Calculations on Ca3FeN3 [Cmcm] with r²SCAN (remark: Some of its fitted couplings may be false, so none of these values can be relied on) yield an average spin moment per Fe atom including induced moments of 3 μ_B. With r²SCAN, we obtain for Ca3MgAg2 [P4/mmm] an elastic modulus c11 of 54.1 GPa, an elastic modulus c12 of 23.1 GPa, an elastic modulus c13 of 27.2 GPa, an elastic modulus c33 of 40.1 GPa, an elastic modulus c44 of 18.1 GPa and an elastic modulus c66 of 15.2 GPa. Calculations on Ruddlesden-Popper Sr2IrO4 with r²SCAN yield a number of 5d electrons per iridium atom in filled states of 6.7, an iridium 5d band centre (filled states only, Fermi level at zero) of -3.70 eV, a number of 2p electrons per oxygen atom in filled states of 5.1 and an oxygen 2p band centre (filled states only, Fermi level at zero) of -3.87 eV. Calculations on MnZnAl2 [I4/mmm] with r²SCAN yield a Mn 3d PDOS at E_F (states/eV/Mn atom) of 0.48, a Zn 3d PDOS at E_F (states/eV/Zn atom) of 0.009 and an Al 3p PDOS at E_F (states/eV/Al atom) of 0.12. With r²SCAN, we obtain for Pd6GaAl2 [P4_2/mnm] a width of the hyperbolic region of 0.00 eV and a mean imaginary dielectric constant ε₂ due to interband transitions at wavelengths of 800 to 2500 nm of 38. With r²SCAN, we obtain for MgAgZnAl2 [I4mm] a reflectance at a wavelength of 450 nm of 72 %, a reflectance at a wavelength of 550 nm of 70 %, a reflectance at a wavelength of 633 nm of 69 % and a reflectance at a wavelength of 650 nm of 69 %. With r²SCAN, we obtain for Sr8Cu2Au [C2/m] a d_NN(Sr–Cu) of 3.06 Å and a d_NN(Sr–Au) of 3.09 Å. Calculations on Na3VS4 [P-42_1c] with r²SCAN yield a r2SCAN E_g w/o SOC of 1.75 eV. In the lab, it shows an optical gap of 2.1 eV (roughly, at an unstated temperature, by diffuse reflectance, on a powder). With r²SCAN+rVV10, we obtain for C30H22N2 [P-1] a ΔE_f of 0.0 eV atom⁻¹. With r²SCAN, we obtain for FeIr3 [P6_3/mmc] a D(E_F) with spin-orbit interaction of 0.77 per eV per atom and a SOC-corrected cohesive energy of 6.02 eV atom⁻¹. With r²SCAN, we obtain for Sr2Cu5Zn5 [Pmmm] a Sr 4d PDOS at E_F (states/eV/Sr atom) of 0.71, a Cu 3d PDOS at E_F (states/eV/Cu atom) of 0.078 and a Zn 3d PDOS at E_F (states/eV/Zn atom) of 0.011. Calculations on W3Mo [Cmmm] with r²SCAN yield a mean Bader charge on tungsten atoms of -0.04 e and a mean Bader charge on molybdenum atoms of 0.11 e. Calculations on KTl2In3Cl6 [C2/m] with r²SCAN+rVV10 yield a d_NN(K–Cl) of 3.05 Å, a d_NN(In–Cl) of 3.09 Å and a d_NN(Tl–Cl) of 3.16 Å. With r²SCAN, we obtain for TaW2Mo8 [C2/m] a density of states at the Fermi level of 0.45 per eV per atom. Calculations on CuAuSe3 [Pnma] with r²SCAN yield a D(E_F) with spin-orbit interaction of 0.31 per eV per atom. Calculations on Pr8CoGa3 [P6_3mc] with r²SCAN yield a d_NN(Pr–Co) of 2.77 Å and a d_NN(Pr–Ga) of 3.07 Å. Calculations on Y4AlSbS9 [Aea2] with r²SCAN yield a Sb NQCC (absolute value) of 338 MHz and a highest Sb NQR frequency of 94.8 MHz. With r²SCAN+rVV10, we obtain for KAgMgCl6 [C2] a mean Bader atomic volume of potassium of 21.6 Å^3, a mean Bader atomic volume of silver of 15.4 Å^3, a mean Bader atomic volume of magnesium of 5.5 Å^3 and a mean Bader atomic volume of chlorine of 32.4 Å^3. Calculations on Cs2CeV3F12 [R-3m] with HSE yield a calculated band gap E_g of 0.1 eV. With r²SCAN, we obtain for V2MoRu3 [P4/mmm] a d_NN(V–Ru) of 2.50 Å and a d_NN(Mo–Ru) of 2.81 Å. Calculations on Ag3Ga [Imm2] with r²SCAN yield a volume of 17 Å³ per atom. Calculations on Y3TiGa12 [P4/mmm] with r²SCAN yield a calculated band gap E_g of 0.0 eV. Calculations on Nb2RhGa3 [P63/mmc] with r²SCAN yield a shear modulus G of 90.2 GPa, an E-modulus of 232 GPa, a Poisson ratio (ν) of 0.29, a mass per unit volume of 9.05 g/cm^3, a bulk modulus (K) of 183 GPa and an A^U of 0.06. Calculations on Zr2TaFe [P4mm] with r²SCAN yield a mean Bader charge on zirconium atoms of 0.56 e, a mean Bader charge on tantalum atoms of -0.05 e and a mean Bader charge on iron atoms of -1.06 e. Calculations on YRh6As4 [P-6m2] with r²SCAN yield a mean Bader charge on yttrium atoms of 1.80 e, a mean Bader charge on rhodium atoms of -0.24 e and a mean Bader charge on arsenic atoms of -0.09 e. Calculations on MgSb2Te4 [R-3m] with HSE yield a calculated E_g (direct) of 0.77 eV, a calculated band gap with SOC of 0.46 eV and a calculated E_g^dir (with SOC) of 0.46 eV. With r²SCAN, we obtain for La2PdPt4As3 [P-4m2] a mean Bader atomic volume of lanthanum of 21.0 Å^3, a mean Bader atomic volume of palladium of 17.6 Å^3, a mean Bader atomic volume of platinum of 21.4 Å^3 and a mean Bader atomic volume of arsenic of 17.3 Å^3. Calculations on HgSc2S4 [Fd-3m] with r²SCAN yield an E_above_hull of 0.0 meV per atom, an atomisation energy per atom of 4.55 eV atom⁻¹, a mass per unit volume of 4.42 g/cm^3 and a DFT+SOC formation energy of -1.650 eV atom⁻¹. With r²SCAN, we obtain for Ni3Zn2Sb [P-3m1] a shear modulus G of 36.6 GPa, an E-modulus of 102 GPa, a Poisson ratio (ν) of 0.39, a mass per unit volume of 9.16 g/cm^3, a bulk modulus (K) of 153 GPa and an A^U of 5.4. Calculations on RbNa2NbO4 [I-42m] with r²SCAN yield an effective hole mass parallel to the ab plane of 6.7 m0 and a c-axis hole mass m_h,c of 13 m0. With r²SCAN, we obtain for Y5Rh4Zn [P4/mmm] an absorptive part of the interband relative permittivity at 0.5 eV of 69, an absorptive part of the interband relative permittivity at 0.75 eV of 58, an absorptive part of the interband relative permittivity at 1 eV of 34, an absorptive part of the interband relative permittivity at 1.25 eV of 22, an absorptive part of the interband relative permittivity at 1.5 eV of 18 and an absorptive part of the interband relative permittivity at 2 eV of 10. With r²SCAN, we obtain for AgGeNbO5 [C2/c] a mean Bader atomic volume of silver of 18.8 Å^3, a mean Bader atomic volume of germanium of 7.8 Å^3, a mean Bader atomic volume of niobium of 8.8 Å^3 and a mean Bader atomic volume of oxygen of 13.9 Å^3.